First-principles data

MACE-MPA-0 (machine-learned potential) predicts that HfZrN2 in P-6m2 has a volume of 12.0 Å³/atom. DFT (PBE) gives fcc nickel a lattice constant a of 3.519 Å, a density of 8.947 g/cm³, a mean distance to the nearest neighbour of 2.488 Å and a mean distance from Ni to its 12 nearest neighbours of 2.488 Å. Experiment gives it a = 3.52 Å (cubic, 300 K) and a density of 8.9 g/cm³ (fcc, 298 K). PW91 predicts that CaY2Te2Se2 in P2/m has a calculated band gap of 0.91 eV. SevenNet-0 (machine-learned potential) predicts that RuPd2NiGe2 in P4/nmm has a volume of 14.6 Å³/atom. PET-OMat-S (machine-learned potential) gives HFeSe2 in Pnnm a volume of 14.1 Å³/atom. SevenNet-0 (machine-learned potential) gives the (111) surface of HgAg3 in Pm-3m (4.7 Å film) a surface energy of 0.52 J/m2. PET-OMat-S (machine-learned potential) gives FeCo2Si6 in P-3m1 an elastic constant C44 of 62.58 GPa, a Poisson's ratio (Hill average) of 0.292, a longitudinal speed of sound in a polycrystal of 6.938 km/s, a transverse speed of sound in a polycrystal of 3.757 km/s and an elastic Debye temperature of 531.7 K. r2SCAN+D3(BJ) gives rock-salt caesium hydride in Fm-3m a volume of 31.4 Å³/atom. Experimentally, it has a volume of 32.40 Å³/atom (diffraction). PET-OMat-S (machine-learned potential) gives Sc2BC2 in I4/mmm a formation energy of -0.62 eV/atom. DFT (PBE) gives a (0001)-oriented surface of trigonal tellurium in P3121 (5.9 Å thick film) (remark: doubtful: it includes the strain energy of another functional's geometry) a surface energy of 0.11 J/m2. DFT-LDA gives Nb2W2S5Te3 in Pm (remark: doubtful: the average over energy may be far from the value at the Fermi level itself, and can even change the other way) a density of states within about 0.4 eV of the Fermi level of 0.354 states/eV per atom. DFT (PBEsol) gives a (10-10)-oriented surface of magnesium zinc oxide (MgZnO2) in R-3m (5.3 Å thick film) an electron affinity of 3.88 eV. r2SCAN+rVV10 predicts that a (1 0 0)-oriented surface of MnP-type nickel monosilicide (5.1 Å thick film) has a work function of 5.02 eV. In the lab, NiSi (Pnma) shows a work function of 4.82 eV. DFT (PBE) gives a (1 0 0)-oriented surface of In3P2As in Imm2 (6.3 Å thick film) (remark: doubtful: it includes the strain energy of another functional's geometry) a surface energy of 0.60 J/m2. DFT (r2SCAN) gives a (1 0 0)-oriented surface of thorium copper silicide (ThCu2Si2) in P4/nmm (6.1 Å thick film) a surface energy of 1.56 J/m2. PBE+D3(BJ) gives a sheet of ZrMoSe2Te2 in Cm (1 layer) a calculated band gap of 0.00 eV. hybrid DFT (HSE06) gives a (11-20)-oriented surface of cadmium zinc telluride (CdZnTe2) in P3m1 (4.5 Å thick film) an electron affinity of 2.95 eV. r2SCAN+rVV10 gives CdZnAsPS6 in P1 (remark: doubtful: it includes the strain energy of another functional's geometry) an energy of mixing from CdZnP2S6 and CdZnAs2S6 in the C2 structure of 3.016 meV/atom. DFT (PBEsol) gives a (11-20)-oriented surface of In2NAs in P3m1 (7.7 Å thick film) an ionization energy of 4.95 eV. DFT (PBEsol) predicts that a (0001)-oriented surface of cobalt aluminum oxide (CoAlO3) in R-3 (4.3 Å thick film) has an electron affinity of 2.99 eV. PBE+D3(BJ) predicts that a sheet of HfSe2 in P63/mmc (4 layers) (remark: doubtful: the gap is so narrow that the bands may be crossed or inverted) has a calculated band gap of 0.10 eV. Experimentally, HfSe2 (P-3m1) has a band gap of 1.13 eV (n-type). DFT (r2SCAN) predicts that F_O in beta-TaNO in P21/c (1 out of 8) has a lattice constant a of 4.991 Å, a lattice constant b of 5.049 Å, a lattice constant c of 5.213 Å, a mean distance from the doped site to its 3 nearest neighbours of 2.187 Å and a change in volume per atom of 0.578 %. DFT-LDA predicts that the (010) surface of Ni3Te2 in P21/m (7.6 Å film) has a work function of 4.81 eV. MACE-MPA-0 (machine-learned potential) gives AgAl5 in C2/m (remark: without LO-TO splitting) a highest zone-center phonon frequency of 258 cm-1.